Computed values

Ta4Rh2C in Fd-3m
functional: r2SCAN meta-GGA
compression modulus: 269 GPa

Ba3La(BO3)3 in R-3
functional: PBE0
calculated smallest direct gap: 6.83 eV
calculated E_g^SOC: 6.82 eV
crystallographic density D_x: 4.96 g cm⁻³
energy relative to competing phases: 4 meV per atom

TiB2O5 in Amm2
functional: r2SCANh
remark: without LO-TO splitting
ω_max(Γ): 1432 cm⁻¹

Cu2AuVSe4 in P-42c
functional: AMSET without the carriers' screening of phonons (r2SCAN's bands fitted to HSE06's, with spin-orbit coupling)
μ_p at 600 K from AMSET: 67 cm² V⁻¹ s⁻¹
AMSET-predicted Seebeck coefficient α at n_h = 10¹⁹ cm⁻³ and T = 600 K: 415 μV/K
μ_h (AMSET, 600 K, second-best axis): 96 cm² V⁻¹ s⁻¹
polar optical phonon scattering rate of holes in the pure crystal at 600 K: 33.2 per ps
polar optical phonon (POP) fraction of intrinsic hole scattering at 600 K: 89 %
hole conductivity σ_p from AMSET (10¹⁹ holes/cm³, 600 K): 65 S/cm

CaGaC3 in P6/mmm
functional: r2SCAN meta-GGA
compression modulus: 116 GPa

BaLaIr2Si6 in P4mm
functional: SCAN
V/N: 18.4 Å3/atom

AuIrS2 in R-3m
functional: r2SCAN meta-GGA
modulus of rigidity: 41 GPa
tensile modulus: 111 GPa

Hf2B2N in P63/mmc
functional: r2SCAN meta-GGA
V/N: 10.6 Å3/atom

ZnSb3O8 in Immm, pH: 7
functional: a Pourbaix diagram (r2SCAN, with tabulated energies of ions and oxides)
ΔG_pbx (pH 7, 1.23 V): 0.13 eV atom⁻¹
proportion of atoms other than O and H forming aqueous or gaseous species at 1.23 V and pH 7: 25 %
volume of oxygen-bearing solid decomposition products relative to the original volume at 1.23 V and pH 7: 0.7

Fe3Co3Ga2 in Pmmm
functional: r2SCAN meta-GGA
highest magnetic moment on any atom: 2.95 μB
saturation magnetisation μ_0M_s: 1.50 T
magnitude of the spin polarization at the Fermi level: 12 %
energy by which FM order is favored over the best competing order: 97 meV per magnetic atom

4H-GaN in P63mc, temperature: 300
functional: Boltzmann equation in r2SCAN
average κ_L (r2SCAN, 300 K): 177.1 W/(m K)
lattice contribution to the thermal conductivity along the least conducting axis at 300 K, calculated by solving the BTE with the r²SCAN functional: 162.71 W/(m K)
κ_ph anisotropy ratio (max/min, 300 K, r2SCAN-BTE): 1.13
average relative linewidth ⟨Γ/ω⟩ at 300 K from the r2SCAN phonon Boltzmann equation: 0.20 %
proportion of κ_L due to wave-like phonon tunnelling at 300 K (Boltzmann equation, r2SCAN): 0.00 %
observed: GaN (wurtzite, P63mc): thermal conductivity 2 W/(cm K)

Be4B6O12S in I-43m
functional: DD-r2SCANH
calculated band gap: 10.82 eV

SnGeTe2 in Cm, (111) slab
functional: r2SCAN meta-GGA
surface energy σ: 0.20 J m-2

CsLiAlF5 in Imma
functional: r2SCAN+rVV10
V/N: 14.2 Å3/atom

Dy2Al2TeSe5 in Amm2
functional: r2SCAN+D4
V/N: 22.4 Å3/atom

NiO2 in Pnma
functional: r2SCAN+U+rVV10
crystallographic density D_x: 5.66 g cm⁻³
energy relative to competing phases: 186 meV per atom

Mg3Sc4O8 in R-3m
functional: r2SCAN meta-GGA
E_form: -3.17 eV atom⁻¹

Rh3Sn2Si in P-62m
functional: r2SCAN meta-GGA
modulus of rigidity: 68 GPa
tensile modulus: 178 GPa

Ag2CrF6 in P321
functional: r2SCAN meta-GGA
highest magnetic moment on any atom: 2.15 μB
saturation magnetisation μ_0M_s: 0.18 T
energy by which FM order is favored over the best competing order: 61 meV per magnetic atom

BeSeO4 in I-4
functional: r2SCAN+rVV10, quasi-harmonic to first order
mean linear thermal expansion coefficient at 300 K from r2SCAN: 11.7 10⁻⁶/K
thermodynamic Gruneisen parameter γ_th at T = 300 K from the r2SCAN meta-GGA: 0.53
constant-volume thermal pressure coefficient at 300 K from the r2SCAN functional: 1.11 MPa/K
linear thermal expansion coefficient along the a axis at 300 K (r2SCAN): 19.1 10⁻⁶/K
coefficient of thermal expansion α_b in the b direction at 300 K calculated with r2SCAN: 19.1 10⁻⁶/K
axial thermal expansivity (1/c)(dc/dT) at 300 K from the r2SCAN meta-GGA: -3.0 10⁻⁶/K

La13Bi11O24Se12 in Amm2
functional: HSE06 hybrid DFT
V/N: 19.4 Å3/atom

Co4Be17Al3 in P-43m, spin-orbit: if heavy
functional: r2SCAN meta-GGA
ρ(300 K) for 8 nm × 8 nm wire (r2SCAN, SOC-corrected where applicable): 48.7 μΩ·cm

La3SbO3 in Fmmm
functional: r2SCAN meta-GGA
net magnetization: 0.00 μ_B/atom

KHg2AlTe4 in P3121, temperature: 300, mass of: K, mass: 132.9
functional: Boltzmann equation in r2SCAN, with K's mass set to 132.9
wave-like tunneling fraction of the lattice thermal conductivity at 300 K from the Boltzmann transport equation in r2SCAN with the mass of one element altered: 40.00 %
four-phonon scattering fraction for heat-carrying modes at 300 K from the Boltzmann transport equation with r2SCAN and an altered atomic mass for one element: 17.0 %
mean free path above which phonons carry half of the heat at 300 K (Boltzmann transport equation, r²SCAN, altered mass for one element): 11.7 nm
κ_ph,a (300 K, r2SCAN BTE, modified mass for one atomic species): 0.28 W/(m K)
b-direction κ_ph at 300 K from the Peierls–Boltzmann equation at the r²SCAN level, with one element assigned a different atomic mass: 0.28 W/(m K)
lattice thermal conductivity along the c axis at 300 K (BTE, r2SCAN, one element's mass modified): 0.14 W/(m K)